In the lab, KF (Fm-3m) shows a volume of 19.11 Å³/atom (diffraction). With MACE-MPA-0 (a learned potential that was trained on PBE), at its own relaxed structure and not DFT's, we obtain for KF (potassium fluoride) (space group Fm3̄m) a cell volume per atom of 20 A^3/atom.

With HSE06, we obtain for Mo₂S₃ (dimolybdenum trisulfide) (space group P2₁/m) a net magnetization of 0.1 Bohr magnetons per atom.

In the lab, CaMgSi (Pnma) shows a volume of 22.93 Å³/atom (296 K, diffraction). Calculations on CaMgSi (calcium magnesium silicide) (space group Pnma) with RPBE yield a cell volume per atom of 24 A^3/atom.

Experiment gives Sc2Co (I4/mcm) a volume of 19.04 Å³/atom (diffraction). With vdW-DF3-opt2, we obtain for Sc₂Co (space group I4/mcm) a cell volume per atom of 18 A^3/atom.

Calculations on LaVI₅O₁₆ (space group P2₁/c) with r²SCAN+D4 yield a unit-cell edge length a of 7.458 Å, a cell length b of 18.019 Å, a c lattice constant of 12.592 Å and a β angle of 124.24 °.

Calculations on CrOCl (space group Pmmn) with r2SCAN yield a cell volume per atom of 16 A^3/atom.

With revPBE, we obtain for LaSbS₂Br₂ (space group P2₁/c) (remark: it relaxed far from the starting structure) a unit-cell edge length a of 8.801 Å, a cell length b of 9.457 Å, a c lattice constant of 22.711 Å and a β angle of 103.93 °.

Calculations on LiBa₄Ga₅Se₁₂ (space group P4̄2₁c) with BLYP yield a calculated min. direct gap of 1.51 eV.

Experiment gives MgAl2O4 (Fd-3m) a = 8.103 Å (spinel). Calculations on magnesium aluminum oxide spinel with vdW-DF-cx yield a unit-cell edge length a of 8.126 Å.

Experimentally, EuS (Fm-3m) has a = 5.968 Å. Calculations on rocksalt europium monosulfide with rVV10 yield a unit-cell edge length a of 5.848 Å.

Measurements on BAs (F-43m) find a C44 of 149 GPa (zinc blende, single crystal, 300 K, picosecond ultrasonics with literature bulk modulus). Calculations on cubic boron monoarsenide with AM05 yield a C33 of 278 GPa, a C44 of 151 GPa and a C66 of 151 GPa.

Experimentally, HoMnO3 (P63cm) has a = 6.136, c = 11.42 Å (hexagonal, LuMnO3 type, 298 K, cooled from 1100 °C, X-ray diffraction). Calculations on HoMnO₃ (holmium manganite) (space group P6₃cm) with PBE+U yield a unit-cell edge length a of 6.200 Å and a c lattice constant of 11.494 Å.

In the lab, Be2C (Fm-3m) shows a formation enthalpy of -27.06 kcal/mol (298 K). Calculations on antifluorite diberyllium carbide with PBE+D3 yield a formation energy from the elements of -0.3 eV per atom.

In experiments on CdS (F-43m), the band gap is 2.4 eV (sphalerite). Calculations on zincblende cadmium(II) sulfide with B3LYP yield a calculated band gap of 2.2 eV.

Calculations on Ba₆SbB₃S₁₂ (space group P2₁/c) with vdW-DF-cx yield a calculated band gap of 2.4 eV.

In experiments on CdSnP2 (I-42d), the Debye temperature is 264 K (chalcopyrite). Calculations on chalcopyrite cadmium tin diphosphide with AM05 yield a longitudinal elastic wave velocity of 4.64 km s⁻¹, a transverse sound velocity of 2.53 km s⁻¹ and a Debye temperature T_D of 284 K.